At the SOGGA11 level, Cu4RuAl5 [P4/mmm] shows a formation energy of -0.30 eV per atom. At the DFT (r2SCAN) level, In4AlP4As [I-4m2] shows a theoretical smallest direct gap of 1.185 eV. At the LAK level, tetragonal bismuth titanate shows a median energy of the optical transitions of 6.181 eV. According to DFT (PBEsol), CoIr3Ge2 [P3m1] has a volume of 14.0 Å³ per atom. According to MACE-MPA-0 (machine-learned potential), Mg2VPN4 [Fmm2] has a bulk modulus of 145 GPa. According to DFT (r2SCAN), D022 niobium trialuminide [I4/mmm] has a lattice constant a of 3.834 Å, a lattice constant c of 8.577 Å, a density of 4.579 g/cm³, a mean distance to the nearest neighbour of 2.711 Å, a shortest distance from Al to its first shell of neighbours of 2.711 Å and a longest distance from Al to its first shell of neighbours of 2.876 Å. Experiment gives NbAl3 (I4/mmm) a = 3.844, c = 8.605 Å (D022). Experiment gives NbAl3 (DO22, I4/mmm) a density of 4.5 g/cm³ (approximate). At the DFT (PBEsol) level, NaLiRaSnSe4 [I-4] (-2.4% (001) biaxial strain) shows a median energy of the optical transitions of 5.041 eV, an energy relative to the unstrained cell of 7.086 meV/atom and a mean in-plane stress, positive in tension of -1.656 GPa. At the DFT (r2SCAN) level, CsKNa2Cd4P4 [I4mm] shows a formation energy of -0.40 eV per atom. According to hybrid DFT (HSE06), BeCdSe2 [I-42d] has a theoretical band gap of 2.85 eV. According to hybrid DFT (HSE06), Sr6AsP2At3 [C2/c] has an energy relative to the C2/m order with 67% unlike pairs of 0.000 meV/atom. According to DFT (r2SCAN), HfMn2As2 [I4/mmm] has a formation energy of -0.14 eV per atom. According to HISS, Ti2Ag [Cmmm] has a density of states within about 0.4 eV of the Fermi level of 0.488 states/eV per atom, a spin polarisation near the Fermi level of -0.82 % and a largest spin moment on one atom of 1.299 μB. According to DFT (PBEsol), Au2HgGeS3Se [Cm] has a formation energy of -0.12 eV per atom. According to HISS, La2Co2SiGeP2 [P21/m] (ISPIN = 1) has a theoretical band gap of 0.00 eV. At the DFT (PBEsol) level, Pt2AgCu3 [P4/mmm] shows a formation energy of -0.07 eV per atom. At the DFT (LDA) level, TiAsSe4 [P2/m] (with the lattice vectors of TiAsS4) shows a density of states within about 0.2 eV of the Fermi level of 0.421 states/eV per atom. According to PET-OMat-S (machine-learned potential), K2NiF4-type Ca2GeO4 [I4/mmm] (+1.5% biaxial strain in the (001) plane) has a volume of 12.3 Å³ per atom. Experimentally, unstrained Ca2GeO4 (Pnma) has a volume of 14.46 Å³/atom (295 K, diffraction). At the DFT (LDA) level, CdSn2O2Cl2 [C2/m] shows a formation energy of -1.55 eV per atom. At the DFT (r2SCAN) level, V4Mn [I4/m] shows a volume of 12.6 Å³ per atom. According to DFT (r2SCAN), Ba2SbBr [R-3m] (on the lattice of Ba2BiBr) has a theoretical smallest direct gap of 1.363 eV. At the DFT (PBEsol) level, MnCo2Pb [Fm-3m] (under uniaxial strain of +0.75% in the [001] direction) shows a density of states within about 0.2 eV of the Fermi level of 0.404 states/eV per atom, a mean Fermi velocity of 4.929 10⁵ m/s, a largest spin moment on one atom of 3.189 μB, an energy relative to the unstrained cell of 0.256 meV/atom and a uniaxial stress, positive in tension of 0.790 GPa. At the hybrid DFT (HSE06) level, Y3Co7Pt2 [R-3m] shows a density of states within about 0.4 eV of the Fermi level of 0.347 states/eV per atom, a spin polarisation near the Fermi level of 3.83 % and a largest spin moment on one atom of 2.104 μB. According to rev-vdW-DF2, PtSnMoSe6 [P3m1] has a volume of 22.7 Å³ per atom. At the DFT (r2SCAN) level, Y2FeMoCSi2 [Cm] shows a formation energy of -0.60 eV per atom. At the DFT (LDA) level, Ti8NiCu3 [P4/mmm] shows a density of states within about 0.4 eV of the Fermi level of 0.820 states/eV per atom. According to DFT (r2SCAN), Ti4W5 [I4/mmm] (+1.2% uniaxial strain along [100]) has a lattice constant c of 3.152 Å, a density of 12.65 g/cm³, a mean distance to the nearest neighbour of 2.712 Å, a shortest distance from W to its first shell of neighbours of 2.701 Å, a longest distance from W to its first shell of neighbours of 3.152 Å and a mean transverse strain of -0.385 %. According to hybrid DFT (HSE06), VCo3Ge3Si [R3] has a density of states within about 0.2 eV of the Fermi level of 0.336 states/eV per atom. According to DFT (r2SCAN), TlInSn2Bi2 [Cm] (remark: doubtful: it includes the strain energy of another functional's geometry) has an energy relative to the Pm order of -2.529 meV/atom. At the DFT (r2SCAN) level, Os3Si [Fm-3m] shows a density of states within about 0.2 eV of the Fermi level of 1.246 states/eV per atom and a mean Fermi velocity of 2.895 10⁵ m/s. According to MACE-MPA-0 (machine-learned potential), TiMnAu6 [P4/mmm] has a volume of 17.7 Å³ per atom. At the DFT (r2SCAN) level, 2H delafossite cuprous aluminate (+1% (10-10) biaxial strain) shows an energy relative to the unstrained cell of 2.859 meV/atom and a mean in-plane stress, positive in tension of 4.859 GPa. According to rVV10, C5H5Cl3Ti [P21/m] (1.5 GPa) has a volume of 12.8 Å³ per atom. Experiment gives C5H5Cl3Ti (P21/m) at ambient pressure a volume of 14.71 Å³/atom (296 K, diffraction).